- ThIr [Pnma]: DFT-PBE volume 24 Å³ per atom
- FeCr2O4 [I41/amd], start: r²SCAN: G₀W₀@r2SCAN band gap by G0W0 from r2SCAN 1.54 eV, least direct gap within one spin by G0W0 from r2SCAN 1.54 eV, splitting of the conduction edge between the spins by G0W0 from r2SCAN 0.04 eV, splitting of the valence edge between the spins by G0W0 from r2SCAN 2.22 eV; vs experimental value: FeCr2O4 (Fddd): band gap 2.5 eV (single crystal, 10 K, optical conductivity onset from reflectivity)
- CsTiF₄ [P4/mmm]: r2SCAN+rVV10 magnetic moment 0.0 μB per atom
- KTlMg2F6 [Fm-3m]: DFT-HSE06 computed band gap 6.3 eV
- Ca₅Mn₂O₇ [Immm]: r2SCAN+U formation energy -2.9 eV per atom
- NaLi5B2N4 [P-1]: DFT-r2SCAN volume 10 Å³ per atom
- MgHSCl [P6₃mc]: G0W0 with the Bethe-Salpeter equation (from r2SCAN) computed optical gap by G0W0 and the Bethe-Salpeter equation 5.67 eV, energy of the lowest direct exciton by G0W0 and the Bethe-Salpeter equation 5.67 eV, computed binding energy of the exciton that the optical gap counts 0.65 eV
- SnAs2O7 [P21/c]: r2SCANh computed band gap 4.4 eV
- HfI₂Br [Amm2]: PBE0 volume 45 Å³ per atom
- FeWO₄Cl [P4/nmm]: DFT-r2SCAN largest atomic moment 3.83 μB, magnetisation 0.00 T, lead of parallel spins over the best other order -23.6 meV per magnetic atom
- Ba₂Ag₃O₄Br₂ [I4/mmm]: DFT-r2SCAN formation energy -1.3 eV per atom
- Li₂CaGeO₄ [I4̄2m]: DFT-HSE06 computed band gap 6.2 eV
- CuZnBS₃ [C222₁]: HSEsol formation energy -0.6 eV per atom
- Zn₂Ni₃FeO₈ [C2/m]: DFT-r2SCAN largest atomic moment 3.11 μB, magnetisation 0.01 T, size of the spin polarisation at Fermi level 50 %, lead of parallel spins over the best other order -29 meV per magnetic atom
- Sm2FeMoO6 [P21/c]: r2SCAN+U (remark: 4f moments left out) magnetic moment 0.2 μB per atom
- Ba₅H₂Se₃F₁₀ [P1]: r2SCAN+rVV10 density 5.10 g/cm³, energy above competing phases 27 meV/atom, cohesive energy 4.78 eV/atom